[HSE06 hybrid DFT] GaAlN₂ (Pna2₁), temperature: 300: lattice thermal conductivity along c at 300 K by the Boltzmann equation in HSE06 = 112.69 W/(m K)
[HSE06 hybrid DFT] NaTa3O8 (Ibam), temperature: 300: lattice thermal conductivity along c at 300 K by the Boltzmann equation in HSE06 = 2.69 W/(m K)
[HSE06 hybrid DFT] Ba₂MgH₆ (P-3m1), temperature: 300: lattice thermal conductivity along c at 300 K by the Boltzmann equation in HSE06 = 5.61 W/(m K)
[HSE06 hybrid DFT] BaZn₂O₃ (Immm), temperature: 300: lattice thermal conductivity along c at 300 K by the Boltzmann equation in HSE06 = 3.76 W/(m K)
[HSE06 hybrid DFT] RuP₄ (C222₁), temperature: 300: lattice thermal conductivity along c at 300 K by the Boltzmann equation in HSE06 = 30.84 W/(m K)
[HSE06 hybrid DFT] HgGa4As4Se (R3m), temperature: 300: lattice thermal conductivity along c at 300 K by the Boltzmann equation in HSE06 = 2.31 W/(m K)
[HSE06 hybrid DFT] sulvanite Cu3NbTe4 (P-43m), temperature: 300: lattice thermal conductivity along c at 300 K by the Boltzmann equation in HSE06 = 4.35 W/(m K)
[HSE06 hybrid DFT] PbGa2O4 (Ama2), temperature: 300: lattice thermal conductivity along c at 300 K by the Boltzmann equation in HSE06 = 0.85 W/(m K)
[HSE06 hybrid DFT] CoNbO₄ (C2/m), temperature: 300: lattice thermal conductivity along c at 300 K by the Boltzmann equation in HSE06 = 25.21 W/(m K)
[HSE06 hybrid DFT] HgCd4Te5 (R3m), temperature: 300: lattice thermal conductivity along c at 300 K by the Boltzmann equation in HSE06 = 1.98 W/(m K)
[HSE06 hybrid DFT] Ca₂Ge₃O₈ (C2/m), temperature: 300: lattice thermal conductivity along c at 300 K by the Boltzmann equation in HSE06 = 9.77 W/(m K)
[HSE06 hybrid DFT] MgAl2O4 spinel (Fd-3m), temperature: 300: lattice thermal conductivity along c at 300 K by the Boltzmann equation in HSE06 = 36.05 W/(m K) [expt.: thermal conductivity 15.1 W/(m K) (spinel, ceramic)]
[HSE06 hybrid DFT] Sr₅Ag₂O₈ (I4/mmm), temperature: 300: lattice thermal conductivity along c at 300 K by the Boltzmann equation in HSE06 = 4.52 W/(m K)
[HSE06 hybrid DFT] foordite SnNb₂O₆, temperature: 300: lattice thermal conductivity along c at 300 K by the Boltzmann equation in HSE06 = 2.31 W/(m K)
[HSE06 hybrid DFT] stannite CuZn₂GaSe₄ (I-42m), temperature: 300: lattice thermal conductivity along c at 300 K by the Boltzmann equation in HSE06 = 9.26 W/(m K)
[HSE06 hybrid DFT] spinel ZnGa₂O₄ (Fd-3m), temperature: 300, grain: 10: lattice thermal conductivity along c at 300 K by the Boltzmann equation in HSE06 = 23.42 W/(m K) [expt.: thermal conductivity 19.46 W/(m K) (polycrystal, 295 K)]